r2SCAN+rVV10 run on Sn2TiTe2Se4 [No. 12] finished: unit cell dimension a = 6.840 angstrom, unit-cell parameter b = 11.55 angstrom, lattice parameter c = 6.218 angstrom, crystal density = 5.792 g/cm^3, avg. NN distance rNN = 2.663 angstrom, lattice parameter β (conventional cell) = 91.69 deg
r²SCAN run on Hf2Nb2B3 [No. 12], ε_biax = +2% in the (001) plane finished: unit cell dimension a = 11.14 angstrom, unit-cell parameter b = 3.466 angstrom, lattice parameter c = 5.589 angstrom, crystal density = 9.047 g/cm^3, avg. NN distance rNN = 2.290 angstrom, minimum distance from B to its nearest neighbors = 2.251 angstrom
r²SCAN run on VTi2Si3C6 [P3m1], at 2 GPa finished: unit cell dimension a = 3.155 angstrom, lattice parameter c = 15.79 angstrom, crystal density = 3.694 g/cm^3, avg. NN distance rNN = 1.916 angstrom, minimum distance from Si to its nearest neighbors = 1.879 angstrom, largest Si–ligand distance in the first coordination shell = 1.916 angstrom
GGA-PBEsol run on NdPd2Sn2 [No. 139] (remark: doubtful: the cell may not be fully relaxed) finished: unit cell dimension a = 4.539 angstrom
GGA-PBEsol run on UCoP2 [No. 129] finished: unit cell dimension a = 3.647 angstrom, crystal density = 9.871 g/cm^3, avg. NN distance rNN = 2.467 angstrom, minimum distance from U to its nearest neighbors = 2.796 angstrom, largest U–ligand distance in the first coordination shell = 3.008 angstrom
r²SCAN run on Ag3PSe4 [No. 31], ε_biax = +0.8% in the (100) plane finished: unit cell dimension a = 7.893 angstrom, unit-cell parameter b = 7.396 angstrom, lattice parameter c = 6.726 angstrom, crystal density = 5.671 g/cm^3, avg. NN distance rNN = 2.377 angstrom, minimum distance from Ag to its nearest neighbors = 2.613 angstrom
r²SCAN run on Sr2Sc2O5 [No. 12] finished: unit cell dimension a = 11.50 angstrom, unit-cell parameter b = 4.163 angstrom, lattice parameter c = 6.129 angstrom, crystal density = 4.299 g/cm^3, avg. NN distance rNN = 2.122 angstrom, lattice parameter β (conventional cell) = 114.7 deg
r²SCAN run on In2Ga2BAs5 [No. 160] finished: unit cell dimension a = 4.022 angstrom, lattice parameter c = 49.81 angstrom, crystal density = 5.387 g/cm^3, avg. NN distance rNN = 2.384 angstrom, minimum distance from As to its nearest neighbors = 2.052 angstrom, largest As–ligand distance in the first coordination shell = 2.633 angstrom
HSE run on CuFeBr2I2 [P1], +2% biaxial strain in the (010) plane finished: unit cell dimension a = 6.436 angstrom, unit-cell parameter b = 6.325 angstrom, lattice parameter c = 7.091 angstrom, crystal density = 3.879 g/cm^3, avg. NN distance rNN = 2.453 angstrom, minimum distance from Br to its nearest neighbors = 2.364 angstrom
HSE06+D3 run on C5FeO5 [C2/c] finished: unit cell dimension a = 11.72 angstrom, unit-cell parameter b = 6.742 angstrom, lattice parameter c = 9.312 angstrom, crystal density = 1.861 g/cm^3, avg. NN distance rNN = 1.202 angstrom, lattice parameter β (conventional cell) = 108.1 deg; vs expt.: a = 11.71, b = 6.8, c = 9.28 Å (X-ray diffraction, on the paper's own axes)
HSE run on HfTiNi2Si2 [R3m], -1% biaxial strain in the (0001) plane finished: unit cell dimension a = 3.936 angstrom, lattice parameter c = 19.67 angstrom, crystal density = 7.549 g/cm^3, avg. NN distance rNN = 2.384 angstrom, minimum distance from Ti to its nearest neighbors = 2.368 angstrom, largest Ti–ligand distance in the first coordination shell = 2.406 angstrom
r²SCAN run on Nb3B4 [No. 71] finished: unit cell dimension a = 3.144 angstrom, unit-cell parameter b = 3.301 angstrom, lattice parameter c = 14.10 angstrom, crystal density = 7.309 g/cm^3, avg. NN distance rNN = 2.071 angstrom, minimum distance from B to its nearest neighbors = 1.811 angstrom; vs expt.: a = 3.137, b = 3.305, c = 14.82 Å (diffraction, on the paper's own axes), density = 7.3 g/cm³
r²SCAN run on HfSc2PdCu2Zn3 [No. 38], ε_biax = +0.75% in the (001) plane finished: unit cell dimension a = 3.426 angstrom, unit-cell parameter b = 12.32 angstrom, lattice parameter c = 6.998 angstrom, crystal density = 7.847 g/cm^3, avg. NN distance rNN = 2.619 angstrom, minimum distance from Sc to its nearest neighbors = 2.762 angstrom
r²SCAN run on Ta4VW [No. 12] finished: unit cell dimension a = 10.30 angstrom, unit-cell parameter b = 3.222 angstrom, lattice parameter c = 6.451 angstrom, crystal density = 15.64 g/cm^3, avg. NN distance rNN = 2.759 angstrom, lattice parameter β (conventional cell) = 108.1 deg
r²SCAN run on AuIn2 [Pnma], -0.8% biaxial strain in the (100) plane finished: unit cell dimension a = 7.605 angstrom, unit-cell parameter b = 4.141 angstrom, lattice parameter c = 8.549 angstrom, crystal density = 10.53 g/cm^3, avg. NN distance rNN = 2.806 angstrom, minimum distance from In to its nearest neighbors = 2.741 angstrom; vs expt.: unstrained AuIn2 (Fm-3m): density = 10.3 g/cm³
r2SCAN+D3(BJ) run on Hf2TiSe3Te3 [No. 156] finished: unit cell dimension a = 3.783 angstrom, lattice parameter c = 19.45 angstrom, crystal density = 7.061 g/cm^3, avg. NN distance rNN = 2.720 angstrom